First-principles data

Calculations on a Ga atom occupying a Sn lattice site in La3Sn4Bi (space group I4/mcm) (1 of 16 replaced) with r²SCAN+SOC yield a near-Fermi-level density of states (DOS, window half-width ≈ 0.4 eV) of 0.531 states/eV per atom. Calculations on fergusonite GdTaO4 (space group C2/c) with HSE06 hybrid DFT (remark: doubtful: the k-points may have missed a band edge, or a crossing of bands) yield a calculated band-gap energy of 5.7 eV. Calculations on MgCdZnSeS2 (space group C2) with DFT (PBEsol) yield a bulk modulus B_0 of 62 GPa. With optB88-vdW, we obtain for the (11-20) face of PbSnSe2 (space group R-3m) (film thickness 10.6 Å) (remark: doubtful) a work function φ of 4.3 eV. Calculations on a Pd atom occupying a Ni lattice site (next to 4 Cu, 1 Sb and 3 Sn) in Ni6Cu3Sn2Sb (space group P-3m1) (1 of 24 replaced) with r2SCAN meta-GGA yield a lattice parameter a of 4.200 Å, a c lattice constant of 10.28 Å, an avg. dopant–NN distance (8 neighbors) of 2.641 Å and a relative change in volume per atom of 0.877 %. Calculations on P substituting for S in Mg4STe3 (space group Pmm2) (1 in 4) with BLYP yield a net spin magnetization integrated over the cell of 0.995 μ_B and a largest local magnetic moment (spin contribution) of 0.276 μ_B. With r²SCAN+rVV10, we obtain for a Mn atom occupying a Zn lattice site in Cu6ZnO8 (space group Fm-3m) (1 of 4 replaced) (remark: doubtful: the cells may be in different spin or electronic states, so their differences needn't come from the stated change) a near-Fermi-level density of states (DOS, window half-width ≈ 0.4 eV) of 0.348 states/eV per atom. Calculations on a neutral C-on-N antisite in Ti8C3N2 (space group C2/m) (26-atom supercell) with DFT-LDA yield a near-Fermi-level density of states (DOS, window half-width ≈ 0.4 eV) of 0.475 states/eV per atom. Calculations on AlB2AsPSb (space group Cm) with DFT (PBEsol) yield a volume per atom of 17 A^3/atom. Calculations on the (1 1 1) face of Sc6In2O (space group Fm-3m) (film thickness 15.4 Å) with HSE06 hybrid DFT yield a work function φ of 3.9 eV. Calculations on HCuTlSO5 (space group P21/m) with AM05 yield a largest local magnetic moment (spin contribution) of 0.590 μ_B. With r²SCAN+SOC, we obtain for the (1 1 0) face of MoPAs (space group C2/m) (film thickness 11.8 Å) a work function φ of 4.8 eV. Calculations on the (0 1 0) face of Ca2CdAs2 (space group Cmc21) (film thickness 16.2 Å) with GAM yield a calculated minimum direct energy gap of 0.537 eV. In the lab, bulk Ca2CdAs2 (Cmc21) shows a band gap of 1.0 eV (UV/vis absorption). Calculations on the (1 0 0) face of Na3GaI4 (space group I4/mmm) (film thickness 12.8 Å) with HSE06 hybrid DFT yield an average distance from each atom to its closest neighbor of 3.174 Å, a vertical distance between the film's topmost and bottommost nuclei of 9.856 Å and a minimum nearest-neighbour distance of 3.117 Å. With r2SCAN meta-GGA, we obtain for the neutral N vacancy (site 1 of 4) in ordered Sn1.5Si1.5N4 (space group C2) (28 atoms per supercell, pure elements as reference) an E_form of 2.2 eV. With DFT (PBEsol), we obtain for a Pb atom occupying a Na lattice site in CsNa2TaS4 (space group I-42m) (1 of 8 replaced) a net spin magnetization integrated over the cell of 1 μ_B and a largest local magnetic moment (spin contribution) of 0.242 μ_B.